Calculated properties

- LaLuO3 (lanthanum lutetium oxide) (space group P3m1): rSCAN (remark: doubtful: it includes the strain energy of another functional's geometry) E_f -3.8 eV per atom
- CsRbBi2F8 (space group P2/m): PBEsol average ε_∞ 2.788
- wurtzite zinc sulfide, -1% biaxial strain in the (0001) plane: PBE computed min. direct gap 2.092 eV; vs expt.: unstrained ZnS (2H, P63mc): band gap 3.91 eV (2 K, gap at Gamma)
- Pb3Cd2Se5 (space group C2/m), +2% biaxial strain in the (001) plane: r²SCAN longest Cd–X distance (X = first-shell neighbor) 3.098 Å, strain perpendicular to the (001) plane -1.374 %
- InS (space group F-43m): PET-OMAD-S (machine-learned potential) volume 30 Å3/atom; vs expt.: InS (Pnnm): volume 23.29 Å³/atom (diffraction)
- SrZn2 (space group Fd-3m): PET-OMAD-S (machine-learned potential) volume 21 Å3/atom; vs expt.: SrZn2 (Imma): volume 24.28 Å³/atom (diffraction)
- IrAl2 (space group P4/mmm), +1% uniaxial strain along [110]: LDA volume 17 Å3/atom
- HfZrTi2O8 (space group Cm), +3.38% shear strain between [010] and [100]: WC computed energy band gap 2.9 eV
- NaLiAl2O4 (space group Pc): TPSS (remark: doubtful: it includes the strain energy of another functional's geometry) E_f -2.7 eV per atom
- cubic lead titanate: PBE volume 12 Å3/atom; vs expt.: PbTiO3 (P4mm): volume 12.67 Å³/atom (158 K, diffraction)
- In3SbSe3Te3 (space group Pm), on the lattice of Bi3SbSe3Te3: r2SCAN+rVV10 frequency of the lowest Γ-point optical mode (negative values denote imaginary frequencies) 11.28 cm-1
- RuCo5 (space group P-3m1), -3.6% biaxial strain in the (0001) plane: PBE electronic density of states near the Fermi level (within about 0.4 eV) 1.044 states/eV per atom, spin polarisation in the vicinity of the Fermi level -39.40 %, max. atomic spin moment m_s 1.620 Bohr magnetons, strain energy 47.33 meV atom⁻¹, mean biaxial stress (tension positive) -19.41 GPa
- LaMn2Si2 (space group I4/mmm): PBE net spin moment 0.7 μB/atom; vs expt.: net moment 0.688 μB/atom (give or take 0.08, the ferromagnetic component of a canted order, at 3 K, by neutron diffraction, on a powder)
- ZnSnBi2 (space group R3m), +1.5% shear strain between [11-20] and [0001]: PBE electronic density of states near the Fermi level (within about 0.2 eV) 0.169 states/eV per atom, Fermi-surface average of v_F 5.765 10⁵ m/s, strain energy 0.278 meV atom⁻¹, τ_shear 0.185 GPa
- TaPt3 (space group Pmmn), -3% biaxial strain in the (001) plane: EAM (force field) volume 16 Å3/atom; vs expt.: unstrained TaPt3 (Pmmn): volume 15.39 Å³/atom (diffraction)
- TaMoPt4Si6 (space group Pm): MACE-MPA-0 (machine-learned potential) E_f -0.6 eV per atom
- TiCoAl4 (space group R-3m): PBE a 3.652 Å, c-axis length 26.74 Å, mass per unit volume 3.464 g/cm^3, average nearest-neighbor distance 2.519 Å
- BeHgZn2Te4 (space group C2): GLLB-SC hole conductivity effective mass (directional harmonic mean) 0.214 mₑ
- RuRh (space group Pm-3m): PBEsol volume 14 Å3/atom
- CoAl (cobalt aluminide) (space group Pmm2), started as Pm: PBE volume 12 Å3/atom
- La3Si2 (space group P4/mbm), -1.5% biaxial strain in the (110) plane, other dimensions held: RPBE electronic density of states near the Fermi level (within about 0.2 eV) 1.081 states/eV per atom
- PtTe2 (space group P-3m1), +2% uniaxial strain along [0001]: rev-vdW-DF2 (remark: without LO-TO splitting) highest Γ-point phonon frequency 164 cm-1
- InGaPSb (space group Pm), -0.75% uniaxial strain along [100]: PBEsol longest Sb–X distance (X = first-shell neighbor) 2.764 Å
- Y2TaNbO8 (space group C2), -2.25% biaxial strain in the (100) plane: PBEsol computed min. direct gap 3.768 eV
- Pt2Al3 (space group P-3m1), at 16 GPa: PBEsol computed energy band gap 0.0 eV
- AlPO4 (aluminum phosphate) (space group I-42m): HSE06 computed energy band gap 6.8 eV; vs expt.: AlPO4 (phase not stated): optical gap 8.1 eV
- Hf2SnPtS8 (space group P2/m): revPBE computed energy band gap 0.7 eV
- Ga5PAs4 (space group Cm): PBEsol effective mass of electrons 0.04 mₑ
- Ge3Hf3N8 (space group Pm): AM05 (remark: doubtful: it includes the strain energy of another functional's geometry) E_f -0.7 eV per atom
- rutile (titanium dioxide): GLLB-SC computed min. direct gap 3.740 eV; vs expt.: smallest direct gap 3.2 eV (rutile)
- HfZrN2 (space group P3m1): PET-MAD-S 1.6 (machine-learned potential) E_f -1.9 eV per atom
- PbSnSTe (space group Pmm2), +3% biaxial strain in the (001) plane: PBE volume 33 Å3/atom